{"formula": "Pt2PdSrO6", "sg": "No. 65", "case": "+3% biaxial strain in the (100) plane", "xc": "SevenNet-0 (machine-learned potential)", "E_strained − E_unstrained [meV/atom]": 18.09, "average in-plane stress (tensile positive) [GPa]": 7.573}
{"formula": "PbGe", "sg": "No. 156", "xc": "r²SCAN", "remark": "without LO-TO splitting", "highest optical phonon frequency at Γ [1/cm]": 273}
{"formula": "2H β-GaSe", "case": "at 2 GPa", "xc": "GW (G0W0 from HSE06)", "computed min. direct gap [eV]": 2.446, "observed": "GaSe (P63/mmc) at ambient pressure: smallest direct gap = 1.97 eV (powder, diffuse reflectance)"}
{"formula": "BiZnCa", "sg": "No. 139", "xc": "optB86b-vdW", "volume [Å^3/atom]": 25.8}
{"formula": "YRuAl", "sg": "P-62m", "xc": "PBEsol", "remark": "doubtful", "a [Å]": 6.856, "c lattice constant [Å]": 4.072}
{"formula": "In5PAs2Sb2", "sg": "No. 44", "xc": "PET-MAD-S 1.6 (machine-learned potential)", "lowest zone-center optical phonon frequency (negative if imaginary) [1/cm]": 39.71}
{"formula": "InZr2C", "sg": "No. 166", "xc": "MACE-MPA-0 (machine-learned potential)", "lowest zone-center optical phonon frequency (negative if imaginary) [1/cm]": 82.45}
{"formula": "CuRuZrSc", "sg": "No. 44", "xc": "PBEsol", "volume [Å^3/atom]": 16.6}